DFT results

AlIn₃N₄ [#160] (under biaxial strain of -3% in the (101̄0) plane) was studied in SevenNet-0 (machine-learned potential), where its volume equals 14 A^3/atom. antiperovskite Mn3PdN [Pm-3m] was studied in r²SCAN (remark: not the ground state), where its volume equals 13 A^3/atom. When it is measured, the volume is 12.60 Å³/atom (diffraction). orthorhombic PtSi was studied in PET-OMAD-S (machine-learned potential), where its volume equals 15 A^3/atom. Experimentally, PtSi (Pnma) has a volume of 14.95 Å³/atom (diffraction). Mg2LaNi6Cu3 [P63/mmc] was studied in GGA-PBE, where its volume equals 14 A^3/atom. Within GFN1-xTB (tight binding), Ga2Al3P3As2 [R3m] (+1.5% biaxial strain in the (0001) plane) is found to have a volume of 23 A^3/atom. P4S3Se3 [Cm] (+2.4% biaxial strain in the (001) plane) was studied in PBE+D3(BJ), where its volume equals 21 A^3/atom. Mg₃Cs₂N₂Se [#191] was studied in GGA-PBE, where its volume equals 33 A^3/atom. Within PET-MAD-S 1.6 (machine-learned potential), NbSrO₂Se [#123] is found to have a volume of 17 A^3/atom. Within GGA-PBEsol, monoclinic Gd₂O₃ [#12] is found to have a volume of 14 A^3/atom. In experiments on Gd2O3 (Ia-3), the volume is 15.70 Å³/atom (diffraction). β-Zn2V2O7 [C2/m] (+2% biaxial strain in the (010) plane) was studied in SevenNet-l3i5 (machine-learned potential), where its volume equals 13 A^3/atom. As measured, unstrained Zn2V2O7 (C2/m) has a volume of 12.71 Å³/atom (diffraction). AgSbSe₂ [#156] was studied in GGA-PBE, where its volume equals 31 A^3/atom. Nb₂TiHfSi₄ [#6] (under biaxial strain of -1.5% in the (100) plane) was studied in r²SCAN, where its volume equals 15 A^3/atom. Within vdW-DF, GeGa4Te7 [P-3m1] is found to have a volume of 31 A^3/atom. Within AM05, InN [F-43m] is found to have a volume of 16 A^3/atom. As measured, InN (P63mc) has a volume of 15.39 Å³/atom (diffraction). Within GGA-PBEsol, glaserite NaK₃S₂O₈ (pressurized to 2.5 GPa) is found to have a volume of 14 A^3/atom. In the lab, NaK3S2O8 (P-3m1) at ambient pressure shows a volume of 14.59 Å³/atom (diffraction). GaMn₃ [#223] (+1% [111] uniaxial strain) was studied in GGA-PBEsol, where its volume equals 11 A^3/atom. Ru₃NbTaTi [#38] (under biaxial strain of -2.4% in the (010) plane) was studied in GGA-PBEsol, where its volume equals 15 A^3/atom. Within rev-vdW-DF2, GeSe [#216] is found to have a volume of 31 A^3/atom. In experiments on GeSe (Pnma), the volume is 22.91 Å³/atom (diffraction). GaIn₂N₂Sb [#156] was studied in WC, where its volume equals 19 A^3/atom. Within GGA-PBEsol, Al₅ZnCu₃Mn₃ [#99] is found to have a volume of 13 A^3/atom. alpha-HgS was studied in r2SCAN+D3(BJ), where its volume equals 24 A^3/atom. Measurements on it find a volume of 23.55 Å³/atom (diffraction). Within SevenNet-l3i5 (machine-learned potential), MgZn5O6 [P3m1] is found to have a volume of 12 A^3/atom. Within r²SCAN, rock-salt ScN (+1% [001] uniaxial strain) is found to have a volume of 11 A^3/atom. Experiment gives unstrained ScN (Fm-3m) a volume of 10.94 Å³/atom (diffraction). Within DFT-LDA, delta-WN [P-6m2] (+0.8% uniaxial strain along [1-100]) is found to have a volume of 10 A^3/atom. In experiments on unstrained WN (P-6m2), the volume is 10.23 Å³/atom (diffraction). Within PW91, AlCuPtNi [#216] is found to have a volume of 13 A^3/atom. Within MACE-MPA-0 (machine-learned potential), Ir₂W₃Ti₃ [#25] (under biaxial strain of +2.4% in the (001) plane) is found to have a volume of 16 A^3/atom. Within r²SCAN, Mg2SnSiO6 [Cm] is found to have a volume of 12 A^3/atom. Within MACE-MPA-0 (machine-learned potential), L11 CuPt [#166] is found to have a volume of 14 A^3/atom. orthorhombic BaCl₂ [#62] was studied in MACE-MPA-0+D3(BJ) (machine-learned potential), where its volume equals 30 A^3/atom. As measured, it has a volume of 29.24 Å³/atom (diffraction). Within SevenNet-0+D3(BJ) (machine-learned potential), AuLa₄LiO₈ [#65] is found to have a volume of 14 A^3/atom. As measured, it has a volume of 14.80 Å³/atom (diffraction). GaAlCu₂S₄ [#82] (under biaxial strain of -1% in the (001) plane) was studied in GGA-PBE, where its volume equals 19 A^3/atom. Within PET-OMAD-S (machine-learned potential), GeSi2N4 [Pm] (-1% uniaxial strain along [010]) is found to have a volume of 11 A^3/atom.